With DFT (PBEsol), we obtain for ordered Sn0.4Si0.1Ge0.5 (Imm2, #44) (biaxially strained by -3% in the (010) plane, cell otherwise fixed) (remark: without LO-TO splitting) a highest optical phonon frequency at Γ of 370 cm-1. With r2SCAN meta-GGA, we obtain for the rubidium palladium telluride Rb2PdTe2 (Immm, #71) an average volume per atom of 35.6 Å³/atom. With r2SCAN meta-GGA, we obtain for Zr3VC4 (Cmmm) an average DOS within approximately ±0.2 eV of the Fermi level of 0.330 states/eV per atom. With r2SCAN meta-GGA, we obtain for the niobium nitride Nb3N2 (R-3c, #167) a ΔHf of -1.14 eV atom⁻¹. Calculations on 3R-NbSe2 (R3m) (+1% biaxial strain in the (0001) plane, other dimensions held) with GFN1-xTB (tight binding) (remark: doubtful: it relaxed to a cell whose proportions differ from the given one's by over 8%) yield a frequency of the lowest Γ-point optical mode (negative values denote imaginary frequencies) of 88.15 cm-1. With PET-MAD-S 1.6 (machine-learned potential), we obtain for ordered Mg0.25Zn0.75Se (P-43m, #215) a K0 of 57 GPa. With r²SCAN+D3(BJ), we obtain for Cs2KAl3Bi3H3 (R3) an average electron effective mass of 0.08 m_0. With r²SCAN-L, we obtain for the Ca-Au compound CaAu5 (F-43m, #216) an average DOS within approximately ±0.4 eV of the Fermi level of 0.346 states/eV per atom. Calculations on CSbO3 (R-3m, #166) with optPBE-vdW yield an average volume per atom of 13.5 Å³/atom. Calculations on the lutetium zirconium titanium phosphide LuZrTi2P2 (I4mm, #107) ((001) biaxial strain, ε = +1.5%) with r2SCAN meta-GGA yield a lattice strain perpendicular to the (001) planes of -0.858 %. Calculations on Bi2STeCl2 (P3m1, #156) (+2% strain applied along the [0001] axis) with r²SCAN+D3(BJ) yield a frequency of the lowest Γ-point optical mode (negative values denote imaginary frequencies) of 17.93 cm-1. Measurements on unstrained Ca3SnO (Pm-3m) find a volume of 22.59 Å³/atom (diffraction). With r²SCAN+D3(BJ), we obtain for antiperovskite Ca3SnO (Pm-3m) (+1.5% biaxial strain in the (110) plane) an average volume per atom of 22.5 Å³/atom.